1. Cd₂Mg₂ZnTe₅ (R3m): r2SCAN crystallographic density Dx 4.875 g/cm³, average nearest-neighbor distance 2.760 Å, unit-cell edge length a 4.546 Å, c-axis length 55.78 Å, mean distance d_avg of the 4 nearest atoms from the Mg site 2.786 Å
2. In₄As₃N (P4̄3m): PBEsol average volume per atom 24.5 Å³/atom
3. Sb2Ga2PAs3 (Pm): LDA formation energy per atom -0.05 eV atom⁻¹
4. B1-molybdenum mononitride: r2SCAN crystallographic density Dx 8.998 g/cm³, average nearest-neighbor distance 2.165 Å, unit-cell edge length a 4.330 Å, minimum Mo–neighbor distance d_min 2.165 Å [experiment: MoN (B1 (NaCl type), Fm-3m): a = 4.212 Å (film, reactive rf sputtered); MoN (hexagonal): density = 9.18 g/cm³ (theoretical density)]
5. bismuth telluroiodide, freestanding sheet, in-plane εxx = εyy = -1%: r2SCAN (remark: without LO-TO splitting) highest Γ-point phonon frequency 158 cm^-1
6. Mn₃Fe₂RuAs₃ (Amm2), under uniaxial strain of +0.8% in the [100] direction: PBE longest Mn bond length in the first coordination shell 2.882 Å, average transverse strain -0.344 %
7. InAlN₂ (Cm), under uniaxial strain of +3% in the [100] direction: LDA electron effective mass 0.17 m0
8. silicon phosphide, freestanding sheet: LDA computed smallest direct gap 1.776 eV
9. Al3As2Sb (I-4m2), on the lattice of Ga3As2Sb: r2SCAN+D3(BJ) computed band-gap energy 1.48 eV
10. Hf₃TiO₈ (I4̄2m): PBE crystallographic density Dx 8.907 g/cm³, average nearest-neighbor distance 1.981 Å, unit-cell edge length a 5.034 Å, c-axis length 10.47 Å, mean distance d_avg of the 4 nearest atoms from the Ti site 1.863 Å
11. HfWCSi (R3m), -0.8% biaxial strain in the (0001) plane: r2SCAN strain perpendicular to the (0001) plane 0.927 %
12. MnFe₃ (P4/mmm): PBEsol (remark: doubtful: it includes the strain energy of another functional's geometry) ΔE relative to C2/m 6.72 meV per atom
13. manganese mononitride (Fm3̄m): r2SCAN (remark: not the ground state) average DOS within approximately ±0.2 eV of the Fermi level 0.456 states/eV per atom, Fermi velocity averaged over the Fermi surface 6.505 10⁵ m/s, near-EF spin polarization 15.79 %, largest on-site spin moment 3.248 Bohr magnetons [experiment: MnN (θ, tetragonally distorted rocksalt, I4/mmm): ordered moment = 3.3 μB (for Mn, 298 K, neutron powder diffraction)]
14. Zr₃VC₄ (Pm3̄m), (110) in-plane biaxial strain of -1%: LDA average volume per atom 11.4 Å³/atom
15. 3R-molybdenum ditelluride: GLLB-SC computed smallest direct gap 1.431 eV [experiment: MoTe2 (P63/mmc): smallest direct gap = 1.06 eV (roughly, as the A exciton's energy, at an unstated temperature, by spectroscopic ellipsometry, on exfoliated multilayer flakes)]
16. BiCl3, sheet: HSE06 computed band-gap energy 4.37 eV
17. RuCo₃NiSi₁₀ (Cm), pressure: 12 GPa: PET-OMAD-S (machine-learned potential) average volume per atom 12.2 Å³/atom
18. Ga₂Al₂P₃As (Amm2), [001], [010] shear strain component = +5.4%: PBEsol+D3(BJ) (remark: doubtful: the result may have an error that comes from the set-up or the analysis) electron effective mass 0.31 m0
19. GeSb₂S₂Te₂ (Imm2): PET-OMat-S (machine-learned potential) (remark: without LO-TO splitting) highest Γ-point phonon frequency 298 cm^-1
20. MgCdZn₂O₄ (Cm): PBEsol electron effective mass 0.16 m0
21. Li₂CuBr₃ (P3̄m1): PBEsol crystallographic density Dx 4.504 g/cm³, average nearest-neighbor distance 2.675 Å, unit-cell edge length a 3.822 Å, c-axis length 9.239 Å, mean distance d_avg of the 6 nearest atoms from the Li site 2.713 Å
22. Ta₄MoC₅ (R3̄m), (101̄0) in-plane biaxial strain of -1.5%: PBEsol average DOS within approximately ±0.2 eV of the Fermi level 0.357 states/eV per atom, elastic strain energy 11.02 meV per atom, mean biaxial stress (tension positive) -10.92 GPa
23. FeRu (Pm3̄m), (001) in-plane biaxial strain of +1%: PBEsol average volume per atom 12.5 Å³/atom
24. Pb₃Cd₂S₃Se₂ (R3m): PET-OMat-S (machine-learned potential) average volume per atom 25.6 Å³/atom
25. silver bromide (Fm3̄m), with the lattice vectors of AgCl: GW (G0W0 from PBE) computed band-gap energy 1.76 eV [experiment: unstrained AgBr (Fm-3m): band gap = 2.5 eV (powder, UV-vis diffuse reflectance)]
26. rock-salt rubidium fluoride (Fm3̄m): PBE computed smallest direct gap 5.544 eV [experiment: band gap = 10.3 eV]
27. Li₂NiW₂O₈ (P1̄), (010) in-plane biaxial strain of -0.5%: PBE magnetization M 0.15 μB per atom
28. GeHf₅N₈ (R3̄m): PBEsol crystallographic density Dx 10.18 g/cm³, average nearest-neighbor distance 2.076 Å, unit-cell edge length a 6.357 Å, c-axis length 15.06 Å, mean first-shell distance ⟨R⟩ for the Hf site 2.134 Å
29. GaAl2N3 (P3m1), -0.5% biaxial strain in the (0001) plane: PBEsol hole eff. mass (directional harmonic avg.) 0.707 m0, elastic strain energy 0.802 meV per atom, mean biaxial stress (tension positive) -2.278 GPa
30. MoSSe (P6̄m2), -2.4% uniaxial deformation along [11̄00], cell otherwise fixed: CHGNet 0.3.0+D3(BJ) (machine-learned potential) elastic strain energy 6.337 meV per atom, uniaxial stress σ (positive in tension) -4.896 GPa
31. ZrHf2C3 (P-3m1): SevenNet-0 (machine-learned potential) average volume per atom 12.8 Å³/atom
32. molybdenum diselenide, freestanding sheet: PET-MAD-S 1.6 (machine-learned potential) (remark: without LO-TO splitting) highest Γ-point phonon frequency 351 cm^-1